| Crystal | Space group | System | Method | Cell volume per atom [Å³/atom] | expt. |
|---|---|---|---|---|---|
| C12H14Cl2N2O8 | P-1, #2 | at 1.5 GPa | r2SCAN+D3(BJ) | 9.2 | C12H14Cl2N2O8 (P-1) at ambient pressure: volume 10.17 Å³/atom (120 K, diffraction) |